Simulation summary

Q: What does HSE06 give for rhombohedral Ga3In2P2As3 in R3m, #160?
A: The calculated band gap is 0.89 eV.

Task: estimate the LDA result for orthorhombic indium vanadate in Pnc2, #30.
Answer: calculated band gap 2.17 eV

Q: What does LDA give for Sr2AuP in R-3m?
A: The calculated band gap is 0.19 eV.

Q: What does PBEsol+DMFT give for C14 Be2V in P63/mmc?
A: The calculated band gap is 0.00 eV.

Task: estimate the HSE06 result for tetragonal zinc aluminum selenide in I-42m, #121 (+2% (110) biaxial strain, out-of-plane dimension fixed).
Answer: calculated band gap 2.81 eV
As measured, unstrained ZnAl2Se4 (I-4) has a band gap of 3.52 eV (13 K, optical energy gap).

Q: What does HSEsol+SOC give for Ti3VC2Si2 in Pm?
A: The calculated band gap is 0.00 eV.

Task: estimate the HISS result for BaSrCu2Si2 in P-3m1 (on the lattice of BaCaCu2Si2).
Answer: calculated band gap 0.00 eV

Task: estimate the HISS+SOC result for trigonal Al3Ga5TeSe7 in P3m1, #156 ((0001)-plane biaxial strain: -0.75%).
Answer: calculated band gap 0.87 eV

Task: estimate the HSE06 result for monoclinic La6As2PSb3 in C2/m, #12.
Answer: calculated band gap 0.00 eV

Task: estimate the HSE06 result for Sc2InGaO6 in P-3m1.
Answer: calculated band gap 3.75 eV

Q: What does HSE06 give for monoclinic AlAg6 in C2/m, #12?
A: The calculated band gap is 0.00 eV.

Q: What does HSE06 give for TiRhAl2 in P4mm (on the lattice of TiAgAl2)?
A: The calculated band gap is 0.00 eV.

Task: estimate the HSE06 result for Al3As2Sb in P63mc.
Answer: calculated band gap 1.42 eV

Task: estimate the HSE06 result for Ag3Cd in Pm-3m (on the lattice of Ag3In).
Answer: calculated band gap 0.00 eV

Q: What does PBEsol give for tetragonal AlIn2Sb3 in I-4m2, #119 (at the lattice parameters of In2GaSb3) (remark: doubtful: a control may not isolate what it is meant to, or may not be quite as described)?
A: The calculated band gap is 0.22 eV.

Task: estimate the HISS result for rock-salt ScP in Fm-3m.
Answer: calculated band gap 0.00 eV
In experiments on it, the band gap is 1.1 eV.